Computed values

chalcopyrite As2MgSi (I-42d), V_Mg^0, cell size N_atoms = 32 / LAK / calculated largest eigenvalue gap in the neighborhood of the Fermi level: 1.655 eV / calculated energy separation between the highest filled and lowest empty states: 0.000 eV; vs observed: undoped As2MgSi (I-42d): band gap 1.83 eV
matlockite (ClFPb) (P4/nmm), V_F^0, cell size N_atoms = 24 / DFT-PBE / calculated largest eigenvalue gap in the neighborhood of the Fermi level: 2.479 eV; vs observed: undoped ClFPb (P4/nmm): band gap 5.2 eV (single crystal, reflection spectroscopy)
trigonal Ga2InO6Sc (P-3m1), V_Ga^0, cell size N_atoms = 30 / DFT-PBEsol / calculated largest eigenvalue gap in the neighborhood of the Fermi level: 2.094 eV / calculated energy separation between the highest filled and lowest empty states: 0.000 eV
SeTeW, V_Se^0 in a sheet, cell size N_atoms = 36 / DFT-PBE / calculated largest eigenvalue gap in the neighborhood of the Fermi level: 1.086 eV / calculated energy separation between the highest filled and lowest empty states: 1.086 eV
monoclinic Ge2HfO8Zr (C2), V_O^0 (site 2 of 2), cell size N_atoms = 24 / DFT-r2SCAN / calculated largest eigenvalue gap in the neighborhood of the Fermi level: 3.128 eV / calculated energy separation between the highest filled and lowest empty states: 3.128 eV
hexagonal Br3CsV (P6_3/mmc), v_Cs^0, cell size N_atoms = 30 / DFT-HSE06 (remark: not the ground state) / calculated largest eigenvalue gap in the neighborhood of the Fermi level: 2.524 eV / calculated energy separation between the highest filled and lowest empty states: 0.122 eV / total spin moment per cell: 17 μB / maximum site-projected spin moment: 2.539 μB
orthorhombic HfO8Sn3 (C222) / r2SCANh / calculated largest eigenvalue gap in the neighborhood of the Fermi level: 4.013 eV / calculated energy separation between the highest filled and lowest empty states: 4.013 eV
GeSi5 (P3m1) / B3LYP / calculated largest eigenvalue gap in the neighborhood of the Fermi level: 1.859 eV / calculated energy separation between the highest filled and lowest empty states: 1.859 eV
fergusonite LaNbO4 (C2/c) / DFT-PBEsol / calculated largest eigenvalue gap in the neighborhood of the Fermi level: 4.139 eV / calculated energy separation between the highest filled and lowest empty states: 4.139 eV; vs observed: band gap 4.35 eV (monoclinic fergusonite, powder, UV-vis diffuse reflectance)
MoS4W, Bi_Mo in a sheet, 25% Bi-doped / GFN1-xTB (tight binding) (remark: doubtful) / calculated largest eigenvalue gap in the neighborhood of the Fermi level: 0.275 eV
monoclinic PS3Sn (Pc), V_Sn^0 (9-fold site), cell size N_atoms = 40 / HSE03 / calculated largest eigenvalue gap in the neighborhood of the Fermi level: 1.405 eV / calculated energy separation between the highest filled and lowest empty states: 1.246 eV
tetragonal MgO2Zn (P4/mmm), V_Zn^0, cell size N_atoms = 32 / HSE06+D3(BJ) / calculated largest eigenvalue gap in the neighborhood of the Fermi level: 3.127 eV / calculated energy separation between the highest filled and lowest empty states: 0.000 eV / maximum site-projected spin moment: 0.140 μB; vs observed: Mg0.5Zn0.5O (alloy): band gap 4.5 eV (film, metastable solid solution)
Mg2SSe (Cm) / DFT-PBEsol / calculated largest eigenvalue gap in the neighborhood of the Fermi level: 2.766 eV / calculated energy separation between the highest filled and lowest empty states: 2.766 eV
α-Mn3O4 / DFT-HSE06 / calculated largest eigenvalue gap in the neighborhood of the Fermi level: 2.182 eV / calculated energy separation between the highest filled and lowest empty states: 2.182 eV / maximum site-projected spin moment: 4.418 μB; vs observed: ordered moment 3.05 μB (hausmannite, for Mn, 29 K, octahedral B site)
stishovite (O2Si) / HSEsol / calculated largest eigenvalue gap in the neighborhood of the Fermi level: 7.081 eV / calculated energy separation between the highest filled and lowest empty states: 7.081 eV; vs observed: optical gap 8.75 eV (single crystal, 290 K, optical absorption threshold)
monoclinic Ba2MnO3 (C2/c), Cr_Mn, 1 of 4 replaced / DFT-HSE06 (remark: not the ground state) / calculated largest eigenvalue gap in the neighborhood of the Fermi level: 2.088 eV / calculated energy separation between the highest filled and lowest empty states: 2.088 eV / total spin moment per cell: 19 μB / maximum site-projected spin moment: 3.908 μB
rhombohedral NiO (R-3m) / DFT-PBEsol / calculated largest eigenvalue gap in the neighborhood of the Fermi level: 0.701 eV / calculated energy separation between the highest filled and lowest empty states: 0.701 eV; vs observed: band gap 4.0 eV (powder, O K-edge x-ray emission and absorption)
monoclinic N4SiSnZn2 (Pc), Al_Zn (site 1 of 2), 12.5% Al-doped / revTPSS / calculated largest eigenvalue gap in the neighborhood of the Fermi level: 1.433 eV / calculated energy separation between the highest filled and lowest empty states: 0.000 eV
orthorhombic GeO8Si3 (Cmmm) / DFT (LDA) / calculated largest eigenvalue gap in the neighborhood of the Fermi level: 4.018 eV / calculated energy separation between the highest filled and lowest empty states: 4.018 eV
monoclinic Ge2N2O (Cm), Cl_O, 1 of 6 replaced / AM05 / calculated largest eigenvalue gap in the neighborhood of the Fermi level: 2.340 eV / calculated energy separation between the highest filled and lowest empty states: 0.000 eV
InAlP2 (P-4m2), Si substituting for Al, 1 in 8 / PBE+D3(BJ) / calculated largest eigenvalue gap in the neighborhood of the Fermi level: 1.365 eV / calculated energy separation between the highest filled and lowest empty states: 0.000 eV; vs observed: Al0.5In0.5P (alloy, F-43m): smallest direct gap 2.61 eV (film, 6e+17 carriers per cm³, p-type cladding layer in laser structure, photoreflectance)
orthorhombic Mg2SeTe (Pmn2_1), Sb_Te, 1 of 8 replaced / HSE06@PBE / calculated largest eigenvalue gap in the neighborhood of the Fermi level: 1.313 eV / calculated energy separation between the highest filled and lowest empty states: 0.782 eV / total spin moment per cell: 0.999 μB / maximum site-projected spin moment: 0.222 μB
rhombohedral GeSb2Te4 (R3m) / DFT (LDA) / calculated largest eigenvalue gap in the neighborhood of the Fermi level: 0.263 eV / calculated energy separation between the highest filled and lowest empty states: 0.263 eV
monoclinic Ge2O6Sn (C2/c), Ga_Sn, 1 of 4 replaced / r2SCAN+rVV10 / calculated largest eigenvalue gap in the neighborhood of the Fermi level: 3.139 eV / calculated energy separation between the highest filled and lowest empty states: 0.000 eV